Within r2SCAN, a (010) slab of Ge2Sb2Te5 (Cm) (6.0 Å film) is found to have a calculated lowest direct bandgap of 0.920 eV. Measurements on bulk Ge2Sb2Te5 (hexagonal, P-3m1) find an optical gap of 0.5 eV.

Within PBE0@PBE, a sheet of 2H-WSSe (P63mc) (2 layers) is found to have a calculated lowest direct bandgap of 2.360 eV. In the lab, WSSe (alloy, P63/mmc) shows an optical gap of 1.77 eV (1 layer, micro-photoluminescence peak).

CdO2Zn (R3m) was studied in SCAN, where its calculated lowest direct bandgap equals 0.279 eV.

Within HSE06@PBE, a sheet of I6SbY (R3) (1 layer) is found to have a calculated lowest direct bandgap of 3.478 eV.